{"compound": "HfSnO4", "space_group": "P-421m", "method": "PET-OMAD-S (machine-learned potential)", "direction-averaged lattice contribution to the thermal conductivity at 300 K [W/m·K]": 16.82, "κ_ph(300 K) perpendicular to the c axis [W/m·K]": 15.28, "κ_L along the c axis at 300 K [W/m·K]": 19.91, "mean phonon thermal conductivity κ_ph at 300 K, excluding phonon-isotope scattering [W/m·K]": 17.07}
{"compound": "cubic potassium tantalate", "system": "+0.5% uniaxial deformation along [110]", "method": "HSE06", "calculated bandgap [eV]": 3.5, "expt.": "unstrained KTaO3 (Pm-3m): band gap = 3.5 eV (powder, diffuse reflectance)"}
{"compound": "SrAc2S2H4", "space_group": "I4/mmm", "method": "SOGGA", "directionally averaged hole effective mass (harmonic mean) [m_e]": 0.391, "arithmetic mean of the Voigt and Reuss shear moduli [GPa]": 40.61, "E_VRH [GPa]": 100.2, "C11 [GPa]": 135.6, "C12 [GPa]": 48.64}
{"compound": "6H-zinc sulfide", "space_group": "No. 186", "method": "r²SCAN", "calculated smallest direct gap [eV]": 2.728, "expt.": "band gap = 3.84 eV (6H)"}
{"compound": "SrNiAgGa", "space_group": "R3m", "method": "HSE06", "remark": "without LO-TO splitting", "highest phonon wavenumber at q = 0 (without LO–TO splitting) [cm⁻¹]": 192}
{"compound": "ordered PdAl₀.₂₅Ga₀.₇₅", "space_group": "No. 229", "method": "HSE06", "formation energy per atom [eV per atom]": -0.8}
{"compound": "SnPb₂SSe₂", "space_group": "No. 164", "method": "PBEsol", "atomic volume [Å³ per atom]": 27}
{"compound": "ZrWGeS₆", "space_group": "No. 156", "method": "MVS", "near-Fermi-level density of states (DOS, window half-width ≈ 0.2 eV) [states/eV per atom]": 0.189}
{"compound": "SiTe2", "space_group": "Ibam", "system": "+1.5% biaxial strain in the (001) plane", "method": "vdW-DF3-opt1", "remark": "without LO-TO splitting", "highest phonon wavenumber at q = 0 (without LO–TO splitting) [cm⁻¹]": 394}
{"compound": "WMo₂S₅Te", "space_group": "No. 156", "system": "+1% (0001) biaxial strain, out-of-plane dimension fixed", "method": "GFN1-xTB (tight binding)", "remark": "doubtful: it relaxed to a cell whose proportions differ from the given one's by over 8%; without LO-TO splitting", "highest phonon wavenumber at q = 0 (without LO–TO splitting) [cm⁻¹]": 438}
{"compound": "Hf-Ru-Ga compound Hf₃RuGa₂", "space_group": "No. 123", "method": "HSE06", "near-Fermi-level density of states (DOS, window half-width ≈ 0.2 eV) [states/eV per atom]": 0.522}
{"compound": "LaMo₂Ga₂C (lanthanum molybdenum gallium carbide)", "space_group": "No. 123", "method": "HSE12s", "atomic volume [Å³ per atom]": 17}